DFT results

Ta3CN2 in Amm2, (010) surface, 13.5 Å film
functional: PBEsol
surface formation energy: 3.83 J m-2

PbSi₅Ge₄C₂ in Cm, monoclinic
functional: rSCAN
remark: doubtful: it includes the strain energy of another functional's geometry
E_form: 0.33 eV atom⁻¹

Bi2Sb4Te9 in C2/m
functional: PET-OMat-S+D3(BJ) (machine-learned potential)
cell volume per atom: 32.7 A^3/atom

ordered ZnSe₀.₇₅Te₀.₂₅ in P3m1, trigonal
functional: PET-OMat-S (machine-learned potential)
C44: 20.02 GPa
ν (Hill average): 0.296

CoPdGe₂ in Pmn2₁, orthorhombic, (1 0 0) face, 8.5 Å slab
functional: PBEsol
work function φ: 4.58 eV

MoNbN₂ in P6̄m2, hexagonal, neutral V_{Nb} defect, 36-atom supercell
functional: PBE
remark: doubtful
DOS near EF (about ±0.4 eV): 0.460 states/eV per atom

Ge4H, sheet, with Br for the outermost H
functional: HSE06
calculated direct gap Eg,dir: 0.729 eV

ordered Mg₀.₅Zn₀.₅Se in P6₃mc, hexagonal, (101̄0) face, 3.6 Å slab
functional: PBE
VBM depth below vacuum: 5.96 eV

WC-type molybdenum mononitride, (112̄0) face, 10.0 Å slab
functional: r2SCAN
work function φ: 4.31 eV
experiment: MoN (phase not stated): work function 5.33 eV (capacitor top electrode material)

B1 yttrium mononitride
functional: LDA
remark: doubtful: the gap is so narrow that the bands may be crossed or inverted
calculated direct gap Eg,dir: 0.509 eV
experiment: smallest direct gap 1.45 eV (powder, optical absorption edge)

CoPdNiSi₆ in Imm2, orthorhombic
functional: r2SCAN
E_form: -0.33 eV atom⁻¹

YNbO₄ (yttrium orthoniobate) in P2/c, monoclinic, neutral V_{Nb} defect, vs. pure elements, 24 atoms/cell
functional: SCAN
remark: doubtful: it includes the strain energy of another functional's geometry
ΔEf: 17.80 eV

CaCd2As2 in P-3m1, (11-20) surface, 4.4 Å film
functional: PET-MAD-S 1.6+D3(BJ) (machine-learned potential)
surface formation energy: 0.85 J m-2

PbSiGe2 in R3m, (11-20) surface, 4.2 Å film
functional: PBEsol
surface formation energy: 0.64 J m-2

Cr₂SbTe in P6̄m2, hexagonal, (112̄0) face, 4.0 Å slab
functional: HSEsol
largest local spin magnetic moment μ_spin: 3.735 Bohr magnetons

YScIn2Al2N6 in P3m1, neutral Al vacancy (site 2 of 2), 36-atom cell
functional: PBE
remark: doubtful: the moment doesn't fit the electron count, so bands are partly filled on this k-mesh
M_tot per cell: 2.355 Bohr magnetons
largest local spin magnetic moment μ_spin: 0.295 Bohr magnetons